DFT results

## TiRu2Al5 (Cm)
HSE12s results
electronic DOS in a window of about ±0.2 eV centered on the Fermi energy: 0.435 states/eV per atom

## double perovskite LiLa$_2$RuO$_6$, under uniaxial strain of +1% in the [100] direction
GGA-PBEsol results
average volume per atom: 12.1 Å^3/atom
measured: unstrained LiLa2RuO6 (P21/c): volume = 12.20 Å³/atom (diffraction)

## BaB$_2$HfO$_6$ (R$\bar{3}$, rhombohedral)
r²SCAN results
formation energy: -3.27 eV per atom

## ordered In$_{0.2}$Ga$_{0.8}$As$_{0.6}$Sb$_{0.4}$ (R3m, rhombohedral)
PET-OMat-S (machine-learned potential) results
elastic stiffness coefficient c$_{44}$: 26.08 GPa
VRH Poisson's ratio: 0.255
Vickers hardness H$_V$ from an empirical formula: 4.419 GPa
longitudinal acoustic velocity (polycrystalline average): 4.130 km s⁻¹
v$_t$ (polycrystal): 2.370 km s⁻¹
Debye temperature derived from elastic moduli: 259.7 K

## As (R$\bar{3}$m, rhombohedral)
HSE06+D3(BJ) results
electron effective mass m*: 0.38 m_e

## MnZr$_3$O$_8$ (manganese zirconium oxide) (R$\bar{3}$m, rhombohedral), cell parameters taken from MnRh$_3$O$_8$
rev-vdW-DF2 results
calculated bandgap: 1.53 eV

## SnBrI (Pnma), +0.5% biaxial strain in the (001) plane
r2SCAN+rVV10 results
lattice parameter a: 8.907 Å
unit cell dimension b: 4.390 Å
cell length c: 10.56 Å
ρ: 5.235 g/cm^3
mean nearest-neighbor separation: 2.867 Å
shortest I–X distance (X in the first shell): 3.072 Å

## BaCoNi3O8 (R-3m), on the lattice of CaCoNi3O8
GGA-PBEsol results
mean nearest-neighbor separation: 1.885 Å
average nearest-neighbor distance at the 6-coordinate Ba site: 2.440 Å

## intermetallic RePd$_5$ (Cmmm, orthorhombic)
MACE-MPA-0 (machine-learned potential) results
remark: without LO-TO splitting
highest-frequency Γ mode without LO–TO splitting: 203 1/cm

## Si$_2$SO$_3$ (Cc, monoclinic), P1 ordering, 54% unlike pairs
GGA-PBEsol results
formation energy: -2.28 eV per atom

## SrZrSb$_2$ (strontium zirconium antimonide) (R$\bar{3}$m, rhombohedral)
revTPSS results
remark: doubtful: it includes the strain energy of another functional's geometry
formation energy: -0.86 eV per atom

## Mn2AlB2 MAB phase (Cmmm), +1% uniaxial strain along [001]
GGA-PBEsol results
lattice parameter a: 2.865 Å
unit cell dimension b: 10.98 Å
cell length c: 2.826 Å
ρ: 5.921 g/cm^3
mean nearest-neighbor separation: 1.991 Å
shortest Mn–X distance (X in the first shell): 2.117 Å
measured: Mn2AlB2 (Cmmm): a = 2.923, b = 11.07, c = 2.899 Å (powder X-ray diffraction, on the paper's own axes)